formula, space group, system, functional, remark, result, experimental value
Co4NiAu, P4/mmm, -, PBEsol, -, bulk modulus 216 GPa, -
LiBaAs, P4/nmm, -, SevenNet-l3i5 (machine-learned potential), -, V/N 27.1 A^3/atom, -
Na2ZnSnSTe3, Cm, -, vdW-DF, doubtful: it includes the strain energy of another functional's geometry, formation energy per atom -0.59 eV/atom, -
NbPt, P4/mmm, -, PBEsol, without LO-TO splitting, top zone-centre optical mode 193 cm-1, -
Co4AlIn2Ge, Pmmm, "+4.5% biaxial strain in the (001) plane, other dimensions held", r2SCAN, -, electronic DOS in a window of about ±0.2 eV centered on the Fermi energy 0.539 states/eV per atom; near-EF spin polarization -25.43 %; maximum site-projected spin moment 1.123 Bohr magnetons; E(ε) − E(0) 51.37 meV/atom; mean biaxial stress (tension positive) 11.90 GPa, -
BaMgAg2, R-3m, -, r2SCAN, -, (ρλ)_ab 13.00 10⁻¹⁶ Ω m²; c-axis resistivity–mean free path product 25.70 10⁻¹⁶ Ω m², -
Na5BrI4, I4/mmm, -, rSCAN, doubtful: it includes the strain energy of another functional's geometry, formation energy per atom -1.63 eV/atom, -
Ca4AsS2Cl, I4/mmm, -, PBEsol, -, elastic stiffness coefficient c33 98.95 GPa; elastic stiffness coefficient c44 27.33 GPa; Poisson's ratio νH in the Hill approximation 0.222; polycrystalline longitudinal sound velocity 5.748 km/s; shear sound speed (polycrystalline) 3.436 km/s; Debye temperature ΘD from the average sound velocity 395.0 K, -
4H-Ge, P63/mmc, +1.2% biaxial strain in the (11-20) plane, HSE12s, -, calculated band gap 0.54 eV, -
LaIrZn, P-6m2, +1.6% axial strain in the [1-100] direction, rev-vdW-DF2, -, V/N 22.2 A^3/atom, -
MgPtAs, F-43m, -, PBEsol, -, bulk modulus 110 GPa, -
MgBeGe2Sb4, I-4, -, PBEsol, -, bulk modulus 50 GPa, -
cooperite (platinum(II) sulfide), -, "(110) biaxial strain, ε = -2.4%", optB86b-vdW, without LO-TO splitting, top zone-centre optical mode 479 cm-1, -
MnP-type iridium monosilicide, Pnma, -, r2SCAN, -, cell length a 5.545 Å; unit-cell parameter b 3.269 Å; c-axis lattice parameter 6.262 Å; ρ 12.89 g/cm³; average distance from each atom to its closest neighbor 2.409 Å, "a = 5.558, b = 3.211, c = 6.273 Å (diffraction, on the paper's own axes), density 13.067 g/cm³ (MnP type, X-ray density)"
Ba2CaSb2, P-3m1, -, PET-MAD-S 1.6 (machine-learned potential), -, lowest zone-center optical phonon frequency (negative if imaginary) 59.28 cm-1, -
ZrSnSSe3, P3m1, -, LDA, -, calculated band gap 0.21 eV, -
Mg2AgInSe4, I-42m, under an applied pressure of 4 GPa, TASK, -, calculated band gap 2.73 eV, -
Mg3SSe2, Immm, +1% biaxial strain in the (001) plane, PET-OMat-S (machine-learned potential), -, isotropic average of the lattice thermal conductivity tensor at room temperature 4.079 W/m·K; isotropic average of the lattice thermal conductivity tensor at room temperature in the absence of isotopic disorder 4.121 W/m·K, -
Zr4GeC2P, P-6m2, -, PBEsol, -, calculated band gap 0.00 eV, -
CuAlSTe, Cc, +2% biaxial strain in the (001) plane, HSE06, -, calculated band gap 2.40 eV, -
Mg2NiAg, P4/mmm, -, LDA, -, lowest zone-center optical phonon frequency (negative if imaginary) 115.7 cm-1, -
CdGa4Bi4Se, R3m, -, MACE-MPA-0 (machine-learned potential), -, elastic stiffness coefficient c44 14.03 GPa; Poisson's ratio νH in the Hill approximation 0.326; polycrystalline longitudinal sound velocity 3.077 km/s; shear sound speed (polycrystalline) 1.563 km/s; Debye temperature ΘD from the average sound velocity 164.2 K, -
Ti3Mo3Sb2, R32, -, PBEsol, -, electronic DOS in a window of about ±0.2 eV centered on the Fermi energy 0.625 states/eV per atom; modulus of rigidity (Hill average) 91.68 GPa; Young's modulus E in the Hill approximation 236.6 GPa; elastic stiffness coefficient c11 307.6 GPa; elastic stiffness coefficient c12 129.7 GPa; elastic stiffness coefficient c13 130.4 GPa, -
Al5InAs6, P-31m, -2% axial strain in the [1-100] direction, HSE03, -, "electronic DOS in a window of about ±0.4 eV centered on the Fermi energy 0.251 states/eV per atom; E(ε) − E(0) 2.254 meV/atom; uniaxial stress (+ tensile, − compressive) -1.921 GPa", -